Task: estimate the DFT (PBEsol) result for ordered ZnS0.5Se0.5 [P3m1] (under biaxial strain of +4.5% in the (0001) plane, other dimensions fixed) (remark: doubtful).
Answer: static relative permittivity 11.3

Q: What does MACE-MPA-0+D3(BJ) (machine-learned potential) give for ordered Mg0.2Zn0.8O [C2/m] ((001) plane strained biaxially by -0.5%)?
A: The elastic strain energy is 0.446 meV/atom and the average in-plane normal stress (+ tensile, − compressive) is -1.460 GPa.

Task: estimate the DFT (PBEsol) result for ordered AlP0.5As0.5 [R3m] (remark: without LO-TO splitting).
Answer: highest-frequency Γ mode without LO–TO splitting 417 cm⁻¹

Q: What does DFT (PBE) give for disodium peroxide [P4/mmm]?
A: The mean atomic volume is 11.0 Å^3/atom.
In the lab, NaO (P-62m) shows a volume of 12.40 Å³/atom (diffraction).

Task: estimate the TPSS result for Li2N2Sn [P-3m1] (+1% axial strain in the [0001] direction).
Answer: mean atomic volume 10.3 Å^3/atom

Q: What does PBE+D3(BJ) give for Al3Sb [I4/mmm] (remark: doubtful: differences from other cells or methods may come from unequal k-meshes, smearings or other settings)?
A: The minimum optical phonon frequency ω_min at the Γ point (imaginary modes negative) is -31.58 cm⁻¹.

Task: estimate the DFT (PBEsol) result for ordered Ba0.5Sr0.5HfO3 [Amm2].
Answer: me* 0.57 mₑ

Task: estimate the r2SCAN meta-GGA result for ordered SnSi1.5Ge0.5C2 [R3m] (remark: doubtful: it includes the strain energy of another functional's geometry).
Answer: ΔEf 0.24 eV atom⁻¹

Q: What does DFT (PBEsol) give for RbLiSe2 [P63/mmc]?
A: The ΔEf is -0.72 eV atom⁻¹.

Q: What does DFT (PBE) give for AlLiO6Ti2 [Pmm2] (at the lattice parameters of LiAlZr2O6) (remark: doubtful: the cells may differ in a second way, such as a distortion that only some of them made, so their differences needn't come from the stated change)?
A: The hole effective mass (harmonic mean over directions) is 2.090 mₑ.

Task: estimate the SevenNet-l3i5+D3(BJ) (machine-learned potential) result for cesium strontium chloride [Cmcm].
Answer: mean atomic volume 33.9 Å^3/atom

Task: estimate the r2SCAN+rVV10 result for tungstyl chloride [Pmc2_1] (ε = -3% along [100], all other strain components zero) (remark: doubtful).
Answer: hole effective mass (harmonic mean over directions) 1.573 mₑ

Task: estimate the PBE+D3(BJ) result for Al4TeSe2S [P3m1].
Answer: me* 0.45 mₑ

Q: What does DFT-LDA give for ordered Sn0.5Ge0.25Si0.25O2 [C2/m]?
A: The hole effective mass (harmonic mean over directions) is 1.325 mₑ.

Task: estimate the r2SCAN meta-GGA result for BiCuSe2 [R-3m] (remark: doubtful: the gap is so narrow that the bands may be crossed or inverted).
Answer: calculated minimum vertical band gap 0.925 eV

Q: What does PET-OMat-S (machine-learned potential) give for Mo3CrN4 [P2/m]?
A: The ΔEf is -0.49 eV atom⁻¹.

Task: estimate the DFT (PBEsol) result for fluorite-type tin(IV) oxide [Fm-3m].
Answer: polycrystalline shear modulus in the Voigt-Reuss-Hill approximation 63.06 GPa, VRH-averaged elastic modulus E 171.8 GPa, elastic stiffness c11 507.3 GPa, elastic stiffness c12 59.16 GPa and elastic stiffness c44 16.67 GPa
When SnO2 (P42/mnm) is measured, the Young's modulus is 263 GPa (298 K). When SnO2 (cassiterite (rutile structure), P42/mnm) is measured, the shear modulus is 101.8 GPa (298 K, isotropic average).

Q: What does r2SCAN+rVV10 give for demicheleite-(Br) (bismuth thiobromide) (+3.6% axial strain in the [010] direction)?
A: The mean atomic volume is 27.5 Å^3/atom.
As measured, unstrained BiSBr (Pnma) has a volume of 26.00 Å³/atom (diffraction).

Task: estimate the r2SCAN meta-GGA result for ordered Cd0.2Hg0.4Zn0.4S [Imm2] ((010) plane strained biaxially by +1.5%).
Answer: mean atomic volume 23.5 Å^3/atom

Q: What does r2SCAN meta-GGA give for AsIn3P2 [P3m1] (under biaxial strain of +2% in the (0001) plane, other dimensions fixed)?
A: The calculated bandgap is 0.66 eV.

Q: What does PW91 give for Al3BC3 [P6_3/mmc] (remark: doubtful: it includes the strain energy of another functional's geometry)?
A: The ΔEf is 0.60 eV atom⁻¹.

Task: estimate the PET-OMAD-S (machine-learned potential) result for NbSiC2 [R3m].
Answer: bulk elastic modulus 196 GPa

Q: What does PBE+U give for BiCoNaO4 [P4_322]?
A: The max. atomic spin moment ms is 2.690 Bohr magnetons.

Q: What does DFT (PBE) give for Fe5Ni [R-3m] ((11-20) plane strained biaxially by +1.6%)?
A: The net magnetization is 2.30 μB per atom.

Q: What does revPBE give for GeO6OsSr2 [Fm-3m]?
A: The mean atomic volume is 12.4 Å^3/atom.

Q: What does vdW-DF-cx give for MoSnTe4 [P3m1]?
A: The electronic DOS in a window of about ±0.2 eV centered on the Fermi energy is 0.639 states/eV per atom.

Q: What does rev-vdW-DF2 give for BInN2 [Aem2]?
A: The me* is 0.48 mₑ.

Task: estimate the PET-MAD-S 1.6 (machine-learned potential) result for CuMgSe2 [P3m1].
Answer: mean atomic volume 23.3 Å^3/atom

Q: What does PET-OMat-S (machine-learned potential) give for Au2CuMn3Sn2 [Amm2] (+2% axial strain in the [100] direction)?
A: The elastic strain energy is 1.764 meV/atom and the uniaxial stress (tension positive) is 1.663 GPa.

Q: What does r2SCAN+rVV10 give for CdI2-type magnesium diiodide ((0001) plane strained biaxially by -1.6%)?
A: The mean atomic volume is 33.6 Å^3/atom.
In experiments on unstrained MgI2 (P-3m1), the volume is 34.18 Å³/atom (150 K, diffraction).

Task: estimate the DFT-LDA result for BiSe [Fm-3m].
Answer: electronic DOS in a window of about ±0.2 eV centered on the Fermi energy 0.695 states/eV per atom, avg. Fermi velocity vF 10.72 10⁵ m/s and ΔE relative to P-3m1 139.5 meV/atom

Task: estimate the DFT (PBEsol) result for a sheet of InGaSe2 (+2% biaxial strain in its plane) (remark: doubtful).
Answer: E_vac − E_VBM 5.93 eV